Computed values

Q: What does r2SCAN give for Gd4ScN5 (space group R-3m) (remark: the magnetic order is undecided)?
A: The highest magnetic moment on any atom is 6.92 μB, the magnetization is 2.24 T, the modulus of the electron spin polarization P(E_F) is 100 % and the energy of the lowest non-ferromagnetic order relative to the ferromagnetic state is 1 meV per magnetic atom.

Task: estimate the r2SCAN+U result for LiCoP2O7 (space group P1).
Answer: highest magnetic moment on any atom 3.09 μB, magnetization 0.00 T and energy of the lowest non-ferromagnetic order relative to the ferromagnetic state -16 meV per magnetic atom

Q: What does r2SCAN give for Sc4Pt7Ga6 (space group Im-3m)?
A: The mean atomic volume is 16 Å^3/atom.

Q: What does HSE06 give for LuBiO3 (space group Pna21)?
A: The computed electronic band gap is 4.3 eV.

Q: What does r2SCAN give for CsRbS (space group F-43m, cubic)?
A: The mass density is 3.25 g/cc and the decomposition energy (negative if stable) is 22 meV atom⁻¹.

Q: What does r2SCAN+U+rVV10 give for hexagonal Rb2MnF6?
A: The mean atomic volume is 16 Å^3/atom.
Measurements on it find a volume of 15.67 Å³/atom (diffraction).

Task: estimate the r2SCAN+U result for Ba4FeO5 (space group P-4m2, tetragonal).
Answer: magnetic moment 0.0 μB/atom

Q: What does a learned potential, on a structure that the potential relaxed and DFT didn't give for Na3LiSiO4 (space group P1, triclinic)?
A: The MLIP-relaxed volume (no DFT relaxation) is 12.50 Å^3/atom, the MLIP formation energy (MLIP-relaxed structure, no DFT relaxation) is -2.391 eV atom⁻¹ and the machine-learned force field energy above the hull of competing phases (MLFF-optimised geometry, not optimised by DFT) is 74 meV atom⁻¹.